compound  symmetry  case  method  remark  result  experiment
Co2NiSi6  P-3m1  -2.4% biaxial strain in the (0001) plane  GFN1-xTB (tight binding)  -  strain energy Es 12.84 meV atom⁻¹; mean in-plane normal stress in the tension-positive convention -5.895 GPa  -
Al3PAsSb  Cm  on the lattice of Ga3PAsSb  PET-OMat-S (machine-learned potential)  without LO-TO splitting  maximum zone-center phonon frequency (no LO-TO splitting) 402 cm⁻¹  -
tetragonal BaTiO3  P4mm  +0.5% uniaxial strain along [100]  GGA-PBE  -  strain energy Es 0.189 meV atom⁻¹; uniaxial tensile stress (negative in compression) 0.895 GPa  -
InGa4BN6  P3m1, trigonal  -  GGA-PBEsol  -  average volume per atom 11.1 A^3/atom  -
Y2GeO5  C2/c, monoclinic  -  HSE06@PBE  -  computed Eg 5.75 eV  -
Ca2ZrPbO6  P4/mmm  -  SevenNet-l3i5 (machine-learned potential)  -  B0 133 GPa  -
α-cristobalite SiO2  -  -  Tersoff (force field)  -  average volume per atom 15.3 A^3/atom  volume = 14.40 Å³/atom (338 K, diffraction)
VMoN2  P3m1, trigonal  -  LAK  doubtful: it includes the strain energy of another functional's geometry  formation energy per atom -0.80 eV atom⁻¹  -
Pb2SnHfS6  Amm2  -  MACE-MPA-0 (machine-learned potential)  doubtful: it relaxed to a cell whose proportions differ from the given one's by over 8%  average volume per atom 26.8 A^3/atom  -
TaRuSb  F-43m  -  r²SCAN+SOC  -  polycrystalline P-wave velocity 5.057 km/s; polycrystalline transverse sound velocity 2.596 km/s; θD from the mean sound velocity 322.1 K  -
InBAl2As4  Pm, monoclinic  -2.4% uniaxial strain along [100], other dimensions held  SevenNet-0 (machine-learned potential)  -  strain energy Es 4.259 meV atom⁻¹; uniaxial tensile stress (negative in compression) -2.543 GPa  -
PbSrNF  R3m, rhombohedral  -  HSE06@PBE  -  computed minimum direct band gap 2.375 eV  -
Ca3Pb  Pm-3m  +1.6% uniaxial strain along [001]  GGA-PBEsol  -  average volume per atom 31.4 A^3/atom  -
Mn6ZnPbC2  P4/mmm  on the lattice of Mn6ZnGaC2  WC  -  density of states within about 0.2 eV of the Fermi energy 0.737 states/eV per atom; spin polarisation near the Fermi level -34.28 %; maximum atom-resolved spin moment 1.343 Bohr magnetons  -
NbMnB4  Pmmm, orthorhombic  -1.5% uniaxial strain along [010]  MACE-MPA-0 (machine-learned potential)  -  strain energy Es 1.466 meV atom⁻¹; uniaxial tensile stress (negative in compression) -3.567 GPa  -
PbTeO3  P21/m, monoclinic  -  r2SCAN meta-GGA  -  hole conductivity effective mass (directional harmonic mean) 1.938 mₑ  -
Sn3Al  P4/mmm, tetragonal  -  DFT-LDA  doubtful: it relaxed to a cell whose proportions differ from the given one's by over 8%  density of states within about 0.2 eV of the Fermi energy 0.509 states/eV per atom; mean magnitude of the group velocity on the Fermi surface 11.54 10⁵ m/s  -
Ge2Si3C3Sn2  R3m, rhombohedral  +2.4% biaxial strain in the (0001) plane, other dimensions held  GGA-PBE  -  mean nearest-neighbour (NN) spacing 2.129 Å; d_min(Ge–first shell) 2.349 Å; longest Ge–neighbour distance in the first coordination sphere 2.414 Å  -
InGaSe2  P63mc  -  r²SCAN+rVV10  -  computed Eg 0.92 eV  -
ordered Hf0.5Zr0.5NiSn  R3m, rhombohedral  +2% uniaxial strain along [0001]  DFT-LDA  -  hole conductivity effective mass (directional harmonic mean) 0.576 mₑ; strain energy Es 4.251 meV atom⁻¹; uniaxial tensile stress (negative in compression) 3.877 GPa  -
Ag7In3  P3m1, trigonal  -1.5% biaxial strain in the (0001) plane  r²SCAN+rVV10  -  density of states within about 0.2 eV of the Fermi energy 0.307 states/eV per atom  -
chalcopyrite CuInSe2  -  -  GGA-PBE  -  average volume per atom 25.5 A^3/atom  volume = 24.24 Å³/atom (diffraction)
AlTaO4  Cmc21  -  SevenNet-l3i5 (machine-learned potential)  -  formation energy per atom -2.70 eV atom⁻¹  -
Y2O2Se  P-3m1, trigonal  -  GGA-PBEsol  -  average volume per atom 16.8 A^3/atom  -
Ag3Zn3Si2  Pmm2, orthorhombic  -  r2SCAN meta-GGA  -  density ρ 7.565 g cm⁻³; mean nearest-neighbour (NN) spacing 2.717 Å; unit cell dimension a 4.515 Å; lattice constant b 5.719 Å; unit-cell edge length c 4.896 Å; mean Si-site bond distance (CN = 12) 2.814 Å  -
ordered In0.2Ga0.4Al0.4P  Imm2, orthorhombic  -  vdW-DF-cx  -  average electron effective mass 0.35 mₑ  -
NbWAl10  P312  +1% biaxial strain in the (0001) plane  rVV10  doubtful  density of states within about 0.4 eV of the Fermi energy 0.299 states/eV per atom  -
TaVSe5  P2/m, monoclinic  -  GGA-PBEsol  -  d_avg (Se site to first-shell neighbours) 2.459 Å  -
orthorhombic NiGe  Pnma, orthorhombic  +1.5% biaxial strain in the (001) plane, other dimensions held  GGA-PBE  -  density of states within about 0.2 eV of the Fermi energy 0.308 states/eV per atom; strain energy Es 5.742 meV atom⁻¹; mean in-plane normal stress in the tension-positive convention 4.584 GPa  -
ScY2AlO6  P-6m2, hexagonal  -  MACE-MPA-0 (machine-learned potential)  without LO-TO splitting  maximum zone-center phonon frequency (no LO-TO splitting) 812 cm⁻¹  -
WGe2  I4/mmm  +4.5% shear strain between [100] and [001]  GGA-PBE  -  density of states within about 0.2 eV of the Fermi energy 0.273 states/eV per atom; mean magnitude of the group velocity on the Fermi surface 4.830 10⁵ m/s; strain energy Es 13.41 meV atom⁻¹; τ 6.252 GPa  -
MgTiCo6C2  P4/mmm  -  r2SCAN meta-GGA  -  computed Eg 0.00 eV  -